First-principles data

Task: estimate the HSE06 result for cubic Mn2CoAl (space group F-43m, #216) ((110) in-plane biaxial strain of -3%) (remark: doubtful: the run may have ended in a false, metastable or unconverged electronic or spin state).
Answer: net magnetic moment 2.0 μB/atom
In experiments on unstrained Mn2CoAl (F-43m), the saturation moment per atom is 0.515 μB (polycrystal, 5 K, SQUID VSM magnetisation).

Task: estimate the HSE06 result for orthorhombic Mn2FeSi3 (space group Cmmm, #65).
Answer: density of states within about 0.4 eV of the Fermi level 0.252 states/eV per atom, spin polarisation near the Fermi level 6.54 % and largest spin moment on one atom 2.766 μB

Task: estimate the PBEsol result for orthorhombic Hf2WN (space group Immm, #71).
Answer: theoretical band gap 0.0 eV

Task: estimate the r2SCAN result for monoclinic InGaAl2P3As (space group Cm, #8).
Answer: mean electronic relative permittivity 8.702 and long-wavelength refractive index (mean over directions) 2.950